First-principles data

## Sc2I2Br (space group #12)
r2SCAN+D4 results
bulk modulus B: 16 GPa

## Sb2PoTe2 (space group R-3m)
r2SCAN+rVV10 results
bulk modulus B: 32 GPa

## AlV2O4 (space group P4122)
r2SCAN+U results
bulk modulus B: 201 GPa

## LuVGe (space group I4/mmm)
DFT (PBEsol) results
bulk modulus B: 113 GPa

## SmGdCrNiSi4 (space group #59)
r2SCAN meta-GGA results
bulk modulus B: 110 GPa

## bismuth niobate (space group #198)
r2SCAN meta-GGA results
bulk modulus B: 34 GPa

## intermetallic Zr3Fe2CoSn3 (space group #189)
r2SCAN meta-GGA results
bulk modulus B: 126 GPa

## intermetallic FeCo2Rh2 (space group #83)
r2SCAN meta-GGA results
bulk modulus B: 206 GPa

## InSnTe (indium tin telluride) (space group #166)
r2SCAN meta-GGA results
bulk modulus B: 20 GPa

## HoCrTeO6 (space group P-31c)
r2SCAN+U results
bulk modulus B: 168 GPa

## Ca3Co5Al2Si5 (calcium cobalt aluminum silicide) (space group #107)
r2SCAN meta-GGA results
bulk modulus B: 114 GPa

## cobalt pernitride (space group #205)
r2SCAN meta-GGA results
bulk modulus B: 263 GPa
measured: CoN2 (Pnnm): bulk modulus 216 GPa (in situ high-pressure X-ray diffraction)

## Cr2Se2S (space group #15)
r2SCAN+rVV10 results
bulk modulus B: 96 GPa

## NbMn (space group Pm-3m)
r2SCAN meta-GGA results
bulk modulus B: 232 GPa

## CoTiN (space group P4/nmm)
r2SCAN meta-GGA results
bulk modulus B: 245 GPa

## ZrTi2Fe2Rh3Sn3 (space group P3m1)
r2SCAN meta-GGA results
bulk modulus B: 149 GPa

## intermetallic Ni2Pd4In (space group #65)
DFT (PBEsol) results
bulk modulus B: 186 GPa

## Mg8GeSi3O16 (space group #8)
r2SCAN meta-GGA results
bulk modulus B: 169 GPa

## Co2Ni4Si3 (cobalt nickel silicide) (space group #38)
r2SCAN meta-GGA results
bulk modulus B: 221 GPa

## CaSn3Te4 (calcium tin telluride) (space group #221)
r2SCAN+rVV10 results
bulk modulus B: 45 GPa

## LaY2H6 (lanthanum yttrium hydride) (space group #123)
r2SCAN meta-GGA results
bulk modulus B: 77 GPa

## In2WO6 (indium tungsten oxide) (space group #150)
r2SCAN+rVV10 results
bulk modulus B: 171 GPa

## LaScCo2C2 (lanthanum scandium cobalt carbide) (space group #4)
DFT (PBEsol) results
bulk modulus B: 137 GPa

## Ag4CdFe2TiO8 (space group #12)
r2SCAN meta-GGA results
bulk modulus B: 137 GPa

## intermetallic Co2IrAl4 (space group #123)
r2SCAN meta-GGA results
bulk modulus B: 157 GPa

## CdBr2Cl3 (space group #2)
r2SCAN+rVV10 results
bulk modulus B: 15 GPa

## NaAlVO4F (space group #15)
r2SCAN+rVV10 results
bulk modulus B: 92 GPa

## arsenic tritelluride (space group #185)
r2SCAN+rVV10 results
bulk modulus B: 15 GPa
measured: As2Te3 (C2/m): bulk modulus 24 GPa (powder, high-pressure X-ray diffraction)

## SrB2O3(OH)2 (space group #4)
r2SCAN+rVV10 results
bulk modulus B: 90 GPa

## AgAuIn2Te4 (space group P-42m)
r2SCAN meta-GGA results
bulk modulus B: 25 GPa

## intermetallic W5MnIr6 (space group #25)
r2SCAN meta-GGA results
bulk modulus B: 323 GPa

## Li2GeIrO6 (space group #34)
r2SCAN meta-GGA results
bulk modulus B: 129 GPa